Computed values

Q: What does PBEsol give for ordered Ge$_{1.5}$Si$_{0.5}$C in P6$_3$/mmc, hexagonal (remark: without LO-TO splitting)?
A: The highest zone-center phonon is 393 cm-1.

Q: What does GFN1-xTB (tight binding) give for graphite (C) in P63/mmc (+1.12% shear strain between [1-100] and [11-20]) (remark: without LO-TO splitting)?
A: The highest zone-center phonon is 1509 cm-1.
Experimentally, unstrained C (graphite, P63/mmc) has a highest zone-centre phonon of 1587 cm⁻¹ (single crystal, E1u mode, infrared-active).

Task: estimate the MACE-MPA-0+D3(BJ) (machine-learned potential) result for YSc2N3 in P-3m1 (-0.8% biaxial strain in the (0001) plane) (remark: without LO-TO splitting).
Answer: highest zone-center phonon 654 cm-1

Task: estimate the r2SCAN result for AlB2-type VB2 in P6/mmm (-2% biaxial strain in the (0001) plane) (remark: without LO-TO splitting).
Answer: highest zone-center phonon 1012 cm-1

Task: estimate the PET-OMat-S (machine-learned potential) result for Ta$_4$FeS$_8$ in F-43m, cubic (remark: without LO-TO splitting).
Answer: highest zone-center phonon 409 cm-1

Task: estimate the PBEsol result for PdAu in R-3m, rhombohedral (remark: without LO-TO splitting).
Answer: highest zone-center phonon 200 cm-1

Task: estimate the optB88-vdW result for ordered Cd$_{0.5}$Zn$_{0.5}$Te in P3m1, trigonal (remark: without LO-TO splitting).
Answer: highest zone-center phonon 170 cm-1

Q: What does PBE give for PbFCl-type LaOCl ((001) plane strained biaxially by +3%) (remark: without LO-TO splitting)?
A: The highest zone-center phonon is 424 cm-1.

Q: What does vdW-DF-C09 give for CuO in P6$_3$mc, hexagonal (remark: without LO-TO splitting)?
A: The highest zone-center phonon is 517 cm-1.
Experiment gives CuO (monoclinic (tenorite), C2/c) a highest zone-centre phonon of 625 cm⁻¹ (powder, 300 K, Raman spectroscopy).

Task: estimate the MACE-MPA-0 (machine-learned potential) result for Ge$_2$TiSnO$_6$ in P4mm, tetragonal (remark: without LO-TO splitting).
Answer: highest zone-center phonon 865 cm-1

Q: What does PBE give for CuAu-ordered GaAlAs2 in P-4m2 (+1% biaxial strain in the (001) plane) (remark: without LO-TO splitting)?
A: The highest zone-center phonon is 352 cm-1.

Task: estimate the MACE-MPA-0 (machine-learned potential) result for KBiHf$_2$O$_6$ in Amm2, orthorhombic (remark: without LO-TO splitting).
Answer: highest zone-center phonon 751 cm-1

Task: estimate the vdW-DF-cx result for zinc blende GaP (remark: without LO-TO splitting).
Answer: highest zone-center phonon 352 cm-1
Experiment gives it a highest zone-centre phonon of 367.3 cm⁻¹ (zinc blende, 300 K, Raman scattering).

Task: estimate the MACE-MPA-0 (machine-learned potential) result for Li2TaNbO6 in C2 (remark: without LO-TO splitting).
Answer: highest zone-center phonon 725 cm-1

Q: What does EAM (force field) give for L12 WCo$_3$ (remark: without LO-TO splitting)?
A: The highest zone-center phonon is 291 cm-1.

Task: estimate the PET-OMat-S (machine-learned potential) result for ordered In$_{0.5}$Al$_{0.5}$YN$_2$ in P3m1, trigonal (remark: without LO-TO splitting).
Answer: highest zone-center phonon 726 cm-1

Q: What does PBEsol give for wurtzite MgTe ((0001) in-plane biaxial strain of -4.5%, no out-of-plane cell relaxation) (remark: without LO-TO splitting)?
A: The highest zone-center phonon is 301 cm-1.

Q: What does PBEsol give for atokite (Pd$_3$Sn) (remark: without LO-TO splitting)?
A: The highest zone-center phonon is 206 cm-1.

Q: What does PBE give for ordered Hg$_{0.5}$Zn$_{0.5}$Te in P-4m2, tetragonal (remark: without LO-TO splitting)?
A: The highest zone-center phonon is 157 cm-1.

Task: estimate the PBE+D3(BJ) result for ScInSiS in P3m1, trigonal (remark: without LO-TO splitting).
Answer: highest zone-center phonon 322 cm-1

Task: estimate the PBE result for rock salt CaO ((001) plane strained biaxially by +3%) (remark: without LO-TO splitting).
Answer: highest zone-center phonon 301 cm-1
Measurements on unstrained CaO (Fm-3m) find a highest zone-centre phonon of 311 cm⁻¹.

Task: estimate the PBEsol result for Sn3STe2 in P-3m1 (-2% uniaxial strain along [0001]) (remark: without LO-TO splitting).
Answer: highest zone-center phonon 180 cm-1

Q: What does PBEsol give for Li$_8$PtO$_6$ in R-3, rhombohedral (at 5 GPa) (remark: without LO-TO splitting)?
A: The highest zone-center phonon is 706 cm-1.

Q: What does PET-OMat-S (machine-learned potential) give for Ca$_2$HfVO$_6$ in P4/mmm, tetragonal (remark: without LO-TO splitting)?
A: The highest zone-center phonon is 849 cm-1.